Simulation summary

| compound | space group | method | result | experiment |
|---|---|---|---|---|
| Ba3GaAs3 | Pnma | r²SCAN+rVV10 shifted to the HSE06 gap | refractive index n_a at 589 nm 3.51; refractive index for 589 nm light polarised parallel to the b-axis 3.78; refractive index n in the crystallographic c direction at λ = 589 nm 3.47 | - |
| La2AlSn2 | No. 71 | r2SCAN | tin 5s occupation number per atom 1.3; Sn 5s-band center vs. E_F (occupied states) -7.32 eV; tin 5p occupation number per atom 2.8; Sn 5p-band center vs. E_F (occupied states) -2.26 eV | - |
| Mn5Si3 | No. 65 | r2SCAN | volume 12 Å^3/atom | Mn5Si3 (P63/mcm): volume 12.44 Å³/atom (diffraction) |
| BaNiSi3 | No. 63 | r2SCAN | barium electric field gradient (V_zz) 5.62 ×10²¹ V/m²; asymmetry parameter η of the Ba EFG tensor 0.07; abs(C_Q) for Ba 32.1 MHz; highest nuclear quadrupole resonance frequency of barium 16.1 MHz; nickel electric field gradient (V_zz) -0.86 ×10²¹ V/m²; asymmetry parameter η of the Ni EFG tensor 0.85 | - |
| Sc3Pd2Ga3 | No. 189 | r2SCAN | gallium 4p occupation number per atom 2.4; Ga 4p-band center vs. E_F (occupied states) -2.62 eV | - |
| KTiSn2Cl8 | No. 10 | r²SCAN+U+rVV10 | tin 5p occupation number per atom 1.3; chlorine 3p occupation number per atom 5.5; band center ε_3p − E_VBM of occupied Cl states -2.97 eV | - |
| Pb2Mn(BO3)2 | No. 12 | r²SCAN+U | separation of the two highest valence bands in the VBM spin channel 0.38 eV | - |
| Sr2NiZn7 | P-4m2 | r2SCAN | mean Bader basin volume V_Bader of Sr 19.1 Å³; mean Bader basin volume V_Bader of Ni 18.4 Å³; mean Bader basin volume V_Bader of Zn 19.7 Å³ | - |